{"formula": "Co₆Ge₃Si₃Ti", "sg": "P3m1", "case": "-3% biaxial strain in the (0001) plane", "xc": "DFT-PBE", "volume [Å³/atom]": 12}
{"formula": "AlBi₃In₂", "sg": "P3m1", "xc": "DFT-PBEsol", "volume [Å³/atom]": 36}
{"formula": "hexagonal close-packed Pd", "observed": "Pd (Fm-3m): volume 14.75 Å³/atom (diffraction)", "xc": "PET-OMat-S (machine-learned potential)", "volume [Å³/atom]": 15}
{"formula": "wurtzite SZn", "case": "+1.5% uniaxial strain along [0001]", "observed": "unstrained SZn (P63mc): volume 19.81 Å³/atom (diffraction)", "xc": "Stillinger-Weber (force field)", "volume [Å³/atom]": 20}
{"formula": "Li₂O₄RhSc", "sg": "P3̄m1", "xc": "optB88-vdW", "volume [Å³/atom]": 12}
{"formula": "GeNi₂Si", "sg": "Pmn2₁", "xc": "PET-OMAD-S (machine-learned potential)", "volume [Å³/atom]": 12}
{"formula": "Ta2Nb3N5", "sg": "P-6m2", "xc": "PET-MAD-S 1.6 (machine-learned potential)", "volume [Å³/atom]": 11}
{"formula": "2H-CSi", "case": "-1% biaxial strain in the (11-20) plane", "observed": "unstrained CSi (P63mc): volume 10.34 Å³/atom (diffraction)", "xc": "MEAM (force field)", "volume [Å³/atom]": 10}
{"formula": "CoFe₃NiPd", "sg": "Amm2", "xc": "EAM (force field)", "volume [Å³/atom]": 12}
{"formula": "isoferroplatinum (FePt₃)", "observed": "volume 14.42 Å³/atom (diffraction)", "xc": "SCAN", "remark": "not the ground state", "volume [Å³/atom]": 14}
{"formula": "NiSi₄Ti₃", "sg": "Pmc2₁", "case": "+0.5% biaxial strain in the (001) plane", "xc": "DFT-PBE", "volume [Å³/atom]": 14}
{"formula": "CdMgSSe", "sg": "Pmm2", "case": "-3% biaxial strain in the (001) plane", "xc": "DFT-PBEsol", "volume [Å³/atom]": 25}
{"formula": "Ge₃P₄", "sg": "I4̄3d", "xc": "SevenNet-l3i5 (machine-learned potential)", "volume [Å³/atom]": 20}
{"formula": "SnSi4C3Ge2", "sg": "R3m", "case": "at 8 GPa", "xc": "GFN1-xTB (tight binding)", "volume [Å³/atom]": 15}
{"formula": "NW", "sg": "P6₃mc", "observed": "NW (P-6m2): volume 10.23 Å³/atom (diffraction)", "xc": "DFT-r2SCAN", "volume [Å³/atom]": 12}
{"formula": "AgAlTe₂", "sg": "R3̄m", "observed": "AgAlTe2 (I-42d): volume 29.31 Å³/atom (diffraction)", "xc": "DFT-PBE", "volume [Å³/atom]": 25}
{"formula": "SnIn", "sg": "C2/m", "xc": "PBE+D3(BJ)", "volume [Å³/atom]": 26}
{"formula": "AgAl₂CuNi₂", "sg": "Amm2", "case": "+1.2% biaxial strain in the (001) plane", "xc": "EAM (force field)", "remark": "doubtful: it relaxed to a cell whose proportions differ from the given one's by over 8%", "volume [Å³/atom]": 17}
{"formula": "LiO₃Ta", "sg": "C2/c", "case": "-1% biaxial strain in the (100) plane", "observed": "unstrained LiO3Ta (R3c): volume 10.57 Å³/atom (293 K, diffraction)", "xc": "MACE-MPA-0 (machine-learned potential)", "volume [Å³/atom]": 12}
{"formula": "Y2ScInN4", "sg": "C2/m", "case": "-1.2% uniaxial strain along [001]", "xc": "PET-MAD-S 1.6+D3(BJ) (machine-learned potential)", "volume [Å³/atom]": 13}
{"formula": "O₁₃Pb₄Sb₂Zr₂", "sg": "Imm2", "case": "-3.6% uniaxial strain along [100]", "xc": "PET-OMat-S (machine-learned potential)", "volume [Å³/atom]": 15}
{"formula": "Te₂Zr", "sg": "P3̄m1", "case": "+0.75% biaxial strain in the (0001) plane", "xc": "PBE+D3(BJ)", "volume [Å³/atom]": 29}
{"formula": "AuPd", "sg": "R3̄m", "case": "-1.2% uniaxial strain along [1-100]", "xc": "EAM (force field)", "volume [Å³/atom]": 16}
{"formula": "Cd₅Ga₃", "sg": "R3̄m", "xc": "DFT-PBEsol", "volume [Å³/atom]": 20}
{"formula": "HfNbO₈TaZr", "sg": "Cmm2", "case": "+2% uniaxial strain along [100]", "xc": "PET-OMat-S (machine-learned potential)", "volume [Å³/atom]": 13}
{"formula": "Hg₄MgSSe₄", "sg": "Imm2", "xc": "DFT-PBEsol", "volume [Å³/atom]": 28}
{"formula": "Mo₂Se₈TaW", "sg": "P6̄m2", "xc": "PBE+D3(BJ)", "volume [Å³/atom]": 20}
{"formula": "AlInSb₂", "sg": "P4̄m2", "xc": "DFT (LDA)", "volume [Å³/atom]": 31}
{"formula": "Ba₂O₉SrTi₃", "sg": "Cmmm", "case": "-3% biaxial strain in the (001) plane", "xc": "SevenNet-l3i5 (machine-learned potential)", "volume [Å³/atom]": 12}
{"formula": "rutile O₂Ti", "sg": "P4₂/mnm", "case": "+1.5% biaxial strain in the (100) plane", "observed": "unstrained O2Ti (P42/mnm): volume 10.41 Å³/atom (diffraction)", "xc": "DFT-PBE", "volume [Å³/atom]": 11}
{"formula": "Mg₅Se₂Te₃", "sg": "R3̄m", "xc": "DFT-PBE", "remark": "doubtful: the cell isn't fully relaxed", "volume [Å³/atom]": 25}
{"formula": "KMnP₂S₇", "sg": "C2", "xc": "DFT-PBE", "volume [Å³/atom]": 25}